GGA-PBE run on α-Ti2O3 finished: cell volume per atom = 10.5 A^3/atom; vs expt.: volume = 10.53 Å³/atom (diffraction)
GGA-PBEsol run on In3Al2BP3Sb3 (P31m) finished: cell volume per atom = 25.1 A^3/atom
PET-OMAD-S (machine-learned potential) run on Mg2Be4PN3 (Cm) finished: cell volume per atom = 9.5 A^3/atom
GGA-PBEsol run on RbMnTe2 (I-4m2) finished: cell volume per atom = 33.3 A^3/atom